Computed values

Cu4Ga3OsTe8 (space group P-4) by DFT (r2SCAN) -> shear modulus 23 GPa, Young's modulus of elasticity 62 GPa
InOBr (space group Pmmn, no. 59), substitutional Zn impurity at the In site by derived from HSE06, and from the study of a defect (r2SCAN+rVV10, against HSE06's band edges, with one trapped carrier's self-interaction removed) -> ΔE between dopant acceptor level EA and nearest band edge 1.36 eV
Zn4Po3Se (space group I-42m), (102) surface by DFT (r2SCAN) -> surface energy per unit area 0.26 J/m2
Ba2SbBr (space group R-3m) by DFT (r2SCAN) -> crystallographic density Dx 4.62 g/cm³, energy relative to competing phases 6 meV atom⁻¹, cohesive energy 3.78 eV per atom
Sc4AsS4 (space group R-3m, no. 166) by r2SCAN+rVV10 -> E_form -2.03 eV per atom
Pt3Ga2Si4 (space group P-3m1, no. 164) by DFT (r2SCAN) -> incompressibility 159 GPa
La2MgO4 (space group I4/mmm, no. 139) by hybrid DFT (HSE06) -> net spin moment 0.00 Bohr magnetons per atom
LaCuTe2 (space group R-3m) by hybrid DFT (HSE06) -> calculated energy band gap 2.14 eV
FeNi12OsZn2 (space group P4/mmm) by DFT (r2SCAN) -> incompressibility 210 GPa
ilmenite CdSnO3 by the study of doping limits (r2SCAN, against HSE06's band edges) -> lowest Fermi level attainable by p-type doping, referenced to the VBM 1.79 eV, depth of the n-type pinning level below the bottom of the conduction band -1.47 eV
Rb2CoWTe2O12 (space group C2/m, no. 12) by r2SCAN+U -> calculated direct band gap 1.66 eV
IrGe2(111) slab (space group Fm-3m, no. 225) by DFT (r2SCAN) -> vacuum work function 4.77 eV
Ba2BiRhO5 (space group Cmcm, no. 63) by r2SCAN+rVV10 -> E_form -2.01 eV per atom
Pb7Al16CrSe16S16 (space group P2, no. 3) by HSEsol (remark: with spin-orbit coupling) -> energy relative to competing phases 47 meV atom⁻¹
Ta41Sb6Se10 (space group C2, no. 5) by DFT (r2SCAN) -> crystallographic density Dx 12.86 g/cm³, energy relative to competing phases 71 meV atom⁻¹, cohesive energy 6.72 eV per atom, total DOS at the Fermi energy 0.58 per eV per atom
V5S8 (space group C2/m, no. 12) by DFT (r2SCAN) -> largest local moment 1.77 μB, μ_0M_s 0.00 T, min(E_non-FM) − EFM -3 meV per magnetic atom; vs experiment: ordered moment = 1.5 μB (for V, neutron diffraction)
GdMg11FeSi11O36 (space group P1, no. 1) by hybrid DFT (HSE06) -> calculated energy band gap 3.66 eV
SrSc2Se4 (space group P2/m, no. 10), non-spin-polarized by HSEsol -> calculated direct band gap 1.48 eV, crystallographic density Dx 4.43 g/cm³
HfMnB4 (space group Cmmm, no. 65) by DFT (r2SCAN) -> net spin moment 0.00 Bohr magnetons per atom
ThPt2In (space group P63/mmc) by DFT (r2SCAN) -> atomic volume 21.5 A^3/atom
Zr6In4C3H2 (space group R3m, no. 160) by DFT (r2SCAN) -> crystallographic density Dx 6.90 g/cm³, energy relative to competing phases 22 meV atom⁻¹, cohesive energy 5.49 eV per atom, total DOS at the Fermi energy 0.28 per eV per atom
beta1-Ni3Si(110) slab, non-spin-polarized by DFT (r2SCAN) -> vacuum work function 4.78 eV
KAsS2 (space group R-3, no. 148) by r2SCAN+rVV10 -> incompressibility 17 GPa
Rb4Ta5W10N20 (space group Amm2, no. 38) by DFT (r2SCAN) -> net spin moment 0.00 Bohr magnetons per atom
Rb2SnSi3O9 (space group P6_3/m, no. 176) by DFT (r2SCAN) -> atomic volume 14.3 A^3/atom; vs experiment: volume = 13.97 Å³/atom (diffraction)
ordered W0.5Mo0.5O3 (space group Pmn2_1, no. 31) by r2SCAN+U+rVV10 -> incompressibility 71 GPa
CsNbWO5F2 (space group P1) by r2SCAN+rVV10 -> incompressibility 41 GPa
Fe3NiSi4 (space group R3, no. 146) by DFT-PBEsol -> largest local moment 0.63 μB, μ_0M_s 0.27 T, magnitude of the spin polarisation P at the Fermi energy 59 %, min(E_non-FM) − EFM 23 meV per magnetic atom
Zr6Pd2Hg (space group I4/mmm) by DFT (r2SCAN) -> crystallographic density Dx 8.52 g/cm³, energy relative to competing phases 13 meV atom⁻¹, cohesive energy 5.15 eV per atom, total DOS at the Fermi energy 0.65 per eV per atom
NaHg2InTe4 (space group I-42m, no. 121) by r2SCAN+rVV10 -> net spin moment 0.00 Bohr magnetons per atom
Hf2W2AlC3 (space group P6_3/mmc, no. 194), neutral Al-site vacancy, Al-rich by DFT (r2SCAN) -> E_form 2.01 eV
PbCl4 (space group C2/c) by G0W0 with spin-orbit coupling -> calculated energy band gap 4.01 eV